First-principles data

Ir5Ni [P4/mmm, tetragonal] by HSE12 => electronic density of states near the Fermi level (within about 0.2 eV) 0.588 states/eV per atom
antimony trifluoride (SbF3) [Ama2, orthorhombic] by HSE06+D3 => calculated band gap Eg 5.6 eV; vs experiment: optical gap = 4.3 eV (UV-vis-NIR absorption edge)
ZrSe5 [Cmcm, orthorhombic], -0.8% strain applied along the [001] axis by optPBE-vdW => volume per atom 27 Å^3/atom
SnHg3S4 [P-43m, cubic] by HSE12 => calculated minimum direct energy gap 1.870 eV, mh* (harmonic average over directions) 0.907 mₑ
PtSSe [C2/m, monoclinic], (100) plane strained biaxially by +2.4%, remaining dimensions unchanged by PET-OMat-S+D3(BJ) (machine-learned potential) => lowest q = 0 optical phonon frequency ν_opt (minus sign if imaginary) 96.53 cm⁻¹
ZnSnSSe [R-3m, rhombohedral] by PET-MAD-S 1.6 (machine-learned potential) => volume per atom 21 Å^3/atom
AlB2-type chromium diboride by MACE-MPA-0 (machine-learned potential) (remark: without LO-TO splitting) => highest-frequency Γ mode without LO–TO splitting 917 cm⁻¹
Ba2MgAgAu4Zn4 [C2/m, monoclinic] by r2SCAN+rVV10 => electronic density of states near the Fermi level (within about 0.4 eV) 0.409 states/eV per atom